Calculated properties

At the DFT-PBEsol level, the (11-20) face of trigonal InGaPAs in P3m1 (8.1 Å film) shows a surface energy γ of 0.47 J m-2.

At the r2SCAN+D4 level, orthorhombic In6P4SbAs in C222 (remark: doubtful: it includes the strain energy of another functional's geometry) shows an enthalpy of formation of -0.31 eV atom⁻¹.

According to SevenNet-0 (machine-learned potential), the (100) surface of beta-Ga2O3 in C2/m (18.2 Å film) has a surface energy γ of 0.46 J m-2.

According to HSE06@PBE, NaBiSSe in R3m has a calculated VBM–CBM gap of 1.93 eV.

According to r2SCAN+rVV10, the (110) face of cubic FeCoMn2 in F-43m (4.0 Å film) (remark: doubtful) has an electronic DOS in a window of about ±0.2 eV centered on the Fermi energy of 0.661 states/eV per atom and a spin polarization near the Fermi level of -55.44 %.

At the WC level, the (001) face of MoPt2-type VNi2 (18.8 Å film) shows a calculated VBM–CBM gap of 0.00 eV.

According to DFT-PBE, a neutral Ru-on-Ta antisite in TaRuN in P4/nmm (24-atom cell) has an electronic DOS in a window of about ±0.4 eV centered on the Fermi energy of 0.737 states/eV per atom.

According to HSE03, delafossite CuInO2 in R-3m has a calculated largest gap near EF of 1.424 eV and a calculated E_gap (HOMO-LUMO) of 1.424 eV.

At the PET-OMAD-S (machine-learned potential) level, orthorhombic ZrTaW2Si8 in C222 shows an enthalpy of formation of -0.46 eV atom⁻¹.

According to DFT-r2SCAN, a neutral Cd vacancy in MgCd2ZnS2O2 in Amm2 (32-atom cell, from the pure elements) has a formation energy E_f of 5.22 eV.

According to DFT-PBEsol, the (11-20) face of trigonal MgZnO2 in P3m1 (6.5 Å film) has a mean nearest-neighbour (NN) spacing of 1.909 Å, a z_max − z_min of the slab's atomic positions of 5.000 Å and a min. internuclear distance of 1.870 Å.

According to DFT-PBE, cubic CeO2 has a static dielectric constant of 31.3. As measured, CeO2 (Fm-3m) has a static permittivity of 26 (bulk).

At the DFT-r2SCAN level, a neutral Na interstitial in Na5Cd2As3 in I4/mmm (30-atom cell) shows an electronic DOS in a window of about ±0.4 eV centered on the Fermi energy of 0.129 states/eV per atom.

At the DFT-PBE level, a neutral Sc-site vacancy in Cu3Au-type ScPt3 (32-atom cell) shows an electronic DOS in a window of about ±0.4 eV centered on the Fermi energy of 0.740 states/eV per atom.

At the DFT-PBE level, Be substituting for Al (next to 4 As) in Al3As2Sb in P3m1 (3.7% Be) shows an a-axis lattice constant of 4.139 Å, a lattice constant c of 10.26 Å, a mean distance between the dopant and its 4 nearest neighbours of 2.351 Å and a ΔV_atom/V_atom of -1.222 %.

At the DFT-PBE level, hexagonal Zr3MoN4 in P-6m2 shows an electronic DOS in a window of about ±0.2 eV centered on the Fermi energy of 0.580 states/eV per atom, a GH of 88.55 GPa, a polycrystalline Young's modulus (Hill) of 238.8 GPa, a C11 of 377.6 GPa, a C12 of 231.1 GPa and a C13 of 167.9 GPa.

According to DFT-PBE, the (001) surface of W2Mo in I4/mmm (9.5 Å film) has a surface energy γ of 4.20 J m-2.

According to PBE+D3, monoclinic GaAlO3 in C2/m has a calculated largest gap near EF of 3.177 eV and a calculated E_gap (HOMO-LUMO) of 3.177 eV. As measured, GaAlO3 (alloy, R-3c) has a band gap of 6.45 eV (film, XPS energy-loss onset).

According to DFT-PBEsol, Al on the Si site (next to 3 Nb, 9 Si and 2 Ta) in orthorhombic Ta2NbSi6 in C222 (4.17% Al) has an electronic DOS in a window of about ±0.4 eV centered on the Fermi energy of 0.308 states/eV per atom.

At the DFT-PBEsol level, Ti2CN in P4/mmm shows an a-axis lattice constant of 3.003 Å and a lattice constant c of 4.249 Å.

At the DFT-PBE level, Ti on the Bi site in tetragonal LuBi2O4Cl in P4/mmm (12.5% Ti) shows an a-axis lattice constant of 3.837 Å, a lattice constant c of 8.968 Å, a mean distance between the dopant and its 4 nearest neighbours of 1.938 Å and a ΔV_atom/V_atom of -1.583 %.

According to PBE+D3(BJ), P on the S site in sulphotsumoite (Bi3Te2S) (1 in 6) has an a-axis lattice constant of 4.281 Å, a lattice constant c of 23.35 Å, a mean distance between the dopant and its 3 nearest neighbours of 2.766 Å and a ΔV_atom/V_atom of -0.694 %.

According to DFT-PBEsol, Mn on the Fe site (site 1 of 2) in λ-Fe2W (12.5% Mn) (remark: doubtful) has an electronic DOS in a window of about ±0.4 eV centered on the Fermi energy of 1.173 states/eV per atom, a spin polarization near the Fermi level of 1.76 %, a cell spin magnetic moment of 3.865 Bohr magnetons and a highest spin moment of any atom of 0.947 Bohr magnetons.

At the DFT-PBEsol level, a (110)-oriented film of CuAl (about 10 Å thick, with Bi for the outermost Al) shows an electronic DOS in a window of about ±0.2 eV centered on the Fermi energy of 0.396 states/eV per atom.

At the DFT-PBEsol level, the (11-20) surface of GaAlB2N4 in P3m1 (7.2 Å film) shows a surface energy γ of 0.93 J m-2.

At the DFT (LDA) level, the (11-20) face of rhombohedral YAlN2 in R-3m (9.6 Å film) shows an E_vac − E_CBM of 2.26 eV.

According to DFT-r2SCAN, trigonal InGa3As4 in P3m1 has an a-axis lattice constant of 4.070 Å and a lattice constant c of 26.95 Å.

According to HSE06@PBE, a sheet of SnPS3 in R-3 (2 layers) has a calculated minimum direct band gap of 2.535 eV.

According to DFT-PBEsol, SeS in P4/mmm has a bulk modulus K of 87 GPa.

At the DFT-PBE level, the (001) surface of IrCoSi2 in P21 (18.5 Å film) shows a surface energy γ of 1.47 J m-2.

According to DFT-PBEsol, MgAgAs-type ScAuSn has a GH of 49.82 GPa, a polycrystalline Young's modulus (Hill) of 128.5 GPa, a C11 of 150.7 GPa, a C12 of 77.15 GPa, a C44 of 61.04 GPa and a Poisson's ratio νH in the Hill approximation of 0.289.

According to DFT-PBEsol, a neutral Ba-site vacancy in cubic BaZrO3 in Pm-3m (35-atom cell) has an average outward breathing displacement of the defect's nearest neighbours of 0.125 Å and a largest displacement of a host atom of 0.149 Å.